Computed values

Q: What does r²SCAN give for Mg5Si in P-3m1, no. 164?
A: The mass density is 1.84 g/cc, the formation energy with respect to competing phases is 93 meV/atom, the cohesive energy is 2.21 eV per atom and the electronic DOS g(EF) is 0.22 per eV per atom.

Task: estimate the r2SCAN+U result for Cu2ZnNiO5 in C2/m, no. 12.
Answer: mass density 6.13 g/cc, formation energy with respect to competing phases 88 meV/atom and electronic DOS g(EF) 0.22 per eV per atom

Q: What does r²SCAN give for CaFe2N3 in Cmc21, no. 36?
A: The shear modulus is 38 GPa and the Young's modulus is 105 GPa.

Q: What does r²SCAN give for Sc2InO2 in I4/mmm, no. 139?
A: The net magnetization is 0.00 μB/atom.

Q: What does r²SCAN give for FeNi3Al2 in P-3m1, no. 164?
A: The volume is 11.6 Å^3/atom.

Task: estimate the r2SCAN+U result for Ti2RuO6 in P-421m, no. 113.
Answer: theoretical bandgap energy 0.32 eV

Task: estimate the r2SCAN+rVV10 result for a FeTe2(001) slab in Pnma, no. 62 (no spin).
Answer: specific surface energy 0.95 J/m2

Q: What does r²SCAN give for the (10-1) surface of KTlHfTiTe4 in P2/m?
A: The specific surface energy is 0.29 J/m2.

Task: estimate the r2SCAN+rVV10 result for AuCrSnTe5 in P2/m, no. 10.
Answer: volume 28.5 Å^3/atom

Q: What does HSE give for Zn2V3O8 in P63mc?
A: The volume is 10.6 Å^3/atom.

Q: What does r2SCAN+rVV10 give for TbTm4OsTe4 in Cm, no. 8?
A: The mass density is 9.07 g/cc, the formation energy with respect to competing phases is 35 meV/atom and the electronic DOS g(EF) is 0.31 per eV per atom.

Task: estimate the r2SCAN+U result for LuNiO3 in Pnma.
Answer: mass density 9.09 g/cc, formation energy with respect to competing phases -2 meV/atom and electronic DOS g(EF) 0.13 per eV per atom

Q: What does r2SCAN+U give for Sr3Co2RuO9 in C2, no. 5?
A: The E_f is -2.04 eV per atom.

Task: estimate the r2SCAN+rVV10 result for chalcopyrite MgSiN2 in I-42d, no. 122.
Answer: bulk modulus B 190 GPa
Experimentally, MgSiN2 (Pna21) has a bulk modulus of 184 GPa (powder).

Task: estimate the r2SCAN+rVV10 result for HfInBiSe in P-3m1, no. 164.
Answer: E_f -0.45 eV per atom

Task: estimate the r²SCAN result for Ca3ZnO in Pm-3m, no. 221.
Answer: bulk modulus B 51 GPa

Q: What does AFQMC on cohesion (against r2SCAN) give for Zn2AsN3 in Imm2, no. 44?
A: The AFQMC correction to E_coh is 0.06 eV per atom.

Q: What does r2SCAN+U+rVV10 give for Mo2O2BrCl5 in P21, no. 4?
A: The bulk modulus B is 16 GPa.

Task: estimate the r2SCAN+U result for Cu2ZnMn(AsO4)2 in C2/m.
Answer: min(E_non-FM) − EFM -2 meV per magnetic atom

Q: What does r²SCAN give for monoclinic Ga2S3 in Cc, no. 9?
A: The bulk modulus B is 38 GPa.
In experiments on it, the bulk modulus is 47 GPa (powder, high-pressure X-ray diffraction).

Task: estimate the r²SCAN result for LuScFe8B2 in P6/mmm, no. 191.
Answer: mass density 7.57 g/cc, formation energy with respect to competing phases 83 meV/atom, cohesive energy 5.01 eV per atom and electronic DOS g(EF) 0.39 per eV per atom

Q: What does r²SCAN give for Mn4OsIr2Ga in Pmm2, no. 25?
A: The bulk modulus B is 188 GPa.

Task: estimate the r2SCAN+rVV10 result for Au2(O2)F6 in P-1.
Answer: E_f -0.94 eV per atom

Task: estimate the r²SCAN result for Zn2MoO5 in Pnma, no. 62.
Answer: net magnetization 0.00 μB/atom